DFT results

HfPtSn (F-43m), element: Pt; r2SCAN+rVV10, harmonic; lowest zone-centre optical mode frequency calculated with r2SCAN (negative if imaginary) 157 cm^-1; highest zone-centre mode frequency from r²SCAN, neglecting LO–TO splitting 175 cm^-1; lowest r2SCAN phonon frequency at zone-boundary points q = G/2 (negative if imaginary) 79 cm^-1; max. imag. phonon freq. (r2SCAN, listed as negative, 0 if none) 0 cm^-1; upper limit of the r2SCAN phonon spectrum 197 cm^-1; avg. phonon freq. (DFT, r2SCAN) 139 cm^-1
PbBAsO5 (P3_1), element: Pb; r2SCAN, harmonic; lowest zone-centre optical mode frequency calculated with r2SCAN (negative if imaginary) 53 cm^-1; highest zone-centre mode frequency from r²SCAN, neglecting LO–TO splitting 1126 cm^-1; lowest r2SCAN phonon frequency at zone-boundary points q = G/2 (negative if imaginary) 40 cm^-1; max. imag. phonon freq. (r2SCAN, listed as negative, 0 if none) 0 cm^-1; upper limit of the r2SCAN phonon spectrum 1136 cm^-1; avg. phonon freq. (DFT, r2SCAN) 451 cm^-1
ScHf2Sn (Cmcm), element: Sc; r2SCAN, harmonic; lowest zone-centre optical mode frequency calculated with r2SCAN (negative if imaginary) 71 cm^-1; highest zone-centre mode frequency from r²SCAN, neglecting LO–TO splitting 201 cm^-1; lowest r2SCAN phonon frequency at zone-boundary points q = G/2 (negative if imaginary) 27 cm^-1; max. imag. phonon freq. (r2SCAN, listed as negative, 0 if none) 0 cm^-1; upper limit of the r2SCAN phonon spectrum 207 cm^-1; avg. phonon freq. (DFT, r2SCAN) 131 cm^-1
pyrochlore Lu2V2O7 (Fd-3m); r2SCAN, harmonic; lowest zone-centre optical mode frequency calculated with r2SCAN (negative if imaginary) -65 cm^-1; highest zone-centre mode frequency from r²SCAN, neglecting LO–TO splitting 721 cm^-1; lowest r2SCAN phonon frequency at zone-boundary points q = G/2 (negative if imaginary) -180 cm^-1; max. imag. phonon freq. (r2SCAN, listed as negative, 0 if none) -180 cm^-1; upper limit of the r2SCAN phonon spectrum 745 cm^-1
BaFe2O4 (Cmc21); harmonic phonons (r2SCAN, with PBEsol+U's Born charges); lowest zone-centre optical mode frequency calculated with r2SCAN (negative if imaginary) 65 cm^-1; highest zone-centre mode frequency from r²SCAN, neglecting LO–TO splitting 759 cm^-1; lowest r2SCAN phonon frequency at zone-boundary points q = G/2 (negative if imaginary) 42 cm^-1; max. imag. phonon freq. (r2SCAN, listed as negative, 0 if none) 0 cm^-1; upper limit of the r2SCAN phonon spectrum 773 cm^-1; avg. phonon freq. (DFT, r2SCAN) 316 cm^-1
tetragonal BaO2 (I4/mmm); r2SCAN, harmonic; lowest zone-centre optical mode frequency calculated with r2SCAN (negative if imaginary) 169 cm^-1; highest zone-centre mode frequency from r²SCAN, neglecting LO–TO splitting 908 cm^-1; lowest r2SCAN phonon frequency at zone-boundary points q = G/2 (negative if imaginary) 64 cm^-1; max. imag. phonon freq. (r2SCAN, listed as negative, 0 if none) 0 cm^-1; upper limit of the r2SCAN phonon spectrum 912 cm^-1; avg. phonon freq. (DFT, r2SCAN) 251 cm^-1 [measured: highest zone-centre phonon = 843 cm⁻¹ (powder, Raman)]
Sc5Zr3N8 (R-3m), element: N; r2SCAN, harmonic; lowest zone-centre optical mode frequency calculated with r2SCAN (negative if imaginary) 176 cm^-1; highest zone-centre mode frequency from r²SCAN, neglecting LO–TO splitting 607 cm^-1; lowest r2SCAN phonon frequency at zone-boundary points q = G/2 (negative if imaginary) 130 cm^-1; max. imag. phonon freq. (r2SCAN, listed as negative, 0 if none) 0 cm^-1; upper limit of the r2SCAN phonon spectrum 607 cm^-1; avg. phonon freq. (DFT, r2SCAN) 368 cm^-1
AuCu3-type ScIn3 (Pm-3m); r2SCAN, harmonic; lowest zone-centre optical mode frequency calculated with r2SCAN (negative if imaginary) 89 cm^-1; highest zone-centre mode frequency from r²SCAN, neglecting LO–TO splitting 191 cm^-1; lowest r2SCAN phonon frequency at zone-boundary points q = G/2 (negative if imaginary) 55 cm^-1; max. imag. phonon freq. (r2SCAN, listed as negative, 0 if none) 0 cm^-1; upper limit of the r2SCAN phonon spectrum 197 cm^-1; avg. phonon freq. (DFT, r2SCAN) 112 cm^-1
4H-stannic sulfide, element: Sn; r2SCAN+rVV10, harmonic; lowest zone-centre optical mode frequency calculated with r2SCAN (negative if imaginary) 27 cm^-1; highest zone-centre mode frequency from r²SCAN, neglecting LO–TO splitting 362 cm^-1; lowest r2SCAN phonon frequency at zone-boundary points q = G/2 (negative if imaginary) 19 cm^-1; max. imag. phonon freq. (r2SCAN, listed as negative, 0 if none) 0 cm^-1; upper limit of the r2SCAN phonon spectrum 362 cm^-1; avg. phonon freq. (DFT, r2SCAN) 212 cm^-1 [measured: SnS2 (P-3m1): highest zone-centre phonon = 339 cm⁻¹ (single crystal, room-temperature far-infrared reflectivity)]
Nb2NiSi2 (Immm); r2SCAN, harmonic; lowest zone-centre optical mode frequency calculated with r2SCAN (negative if imaginary) 124 cm^-1; highest zone-centre mode frequency from r²SCAN, neglecting LO–TO splitting 486 cm^-1; lowest r2SCAN phonon frequency at zone-boundary points q = G/2 (negative if imaginary) 128 cm^-1; max. imag. phonon freq. (r2SCAN, listed as negative, 0 if none) 0 cm^-1; upper limit of the r2SCAN phonon spectrum 494 cm^-1; avg. phonon freq. (DFT, r2SCAN) 269 cm^-1
chalcopyrite silver aluminum diselenide (I-42d); r2SCAN, harmonic; lowest zone-centre optical mode frequency calculated with r2SCAN (negative if imaginary) 28 cm^-1; highest zone-centre mode frequency from r²SCAN, neglecting LO–TO splitting 360 cm^-1; lowest r2SCAN phonon frequency at zone-boundary points q = G/2 (negative if imaginary) 27 cm^-1; max. imag. phonon freq. (r2SCAN, listed as negative, 0 if none) 0 cm^-1; upper limit of the r2SCAN phonon spectrum 389 cm^-1; avg. phonon freq. (DFT, r2SCAN) 170 cm^-1
Na8Si7O18 (R-3m); r2SCAN, harmonic; lowest zone-centre optical mode frequency calculated with r2SCAN (negative if imaginary) 70 cm^-1; highest zone-centre mode frequency from r²SCAN, neglecting LO–TO splitting 1122 cm^-1; lowest r2SCAN phonon frequency at zone-boundary points q = G/2 (negative if imaginary) -68 cm^-1; max. imag. phonon freq. (r2SCAN, listed as negative, 0 if none) -68 cm^-1; upper limit of the r2SCAN phonon spectrum 1181 cm^-1